formula  symmetry  theory  remark  average volume per atom [Å^3/atom]  lab value
Ag-Sn compound Ag₃Sn₄  C2/m, #12  PBEsol  -  22.7  -
Fe-Ni compound FeNi₆  R3̄, #148  PBEsol  -  10.5  -
YAgTeSe  P2/m, #10  HSE06  -  27.0  -
Ni2CuAl4  R-3m  PBEsol  -  13.3  -
zinc cadmium selenide (ZnCd₃Se₄)  Amm2, #38  vdW-DF-cx  -  28.8  -
Bi2In2Sb2Se9  C2/m  rev-vdW-DF2  -  27.4  -
iron bismuth fluoride (FeBi₂F₈)  C2/m, #12  r2SCAN+rVV10  -  14.3  -
Pd-In-Sn compound Pd₃InSn₂  Cmcm, #63  r2SCAN  -  20.1  -
Pd-Pt-Cu-Al compound PdPtCuAl  Fmmm, #69  LDA  -  13.1  -
Ti-Co-Cu-Ni compound Ti₄Co₁₆CuNi₃  P4̄3m, #215  r2SCAN  doubtful  11.8  -
CsKCd2P2  P-3m1  PBEsol  -  29.4  -
GeO₂  Pna2₁, #33  SevenNet-l3i5+D3(BJ) (machine-learned potential)  -  15.3  GeO2 (P42/mnm): volume = 9.26 Å³/atom (diffraction)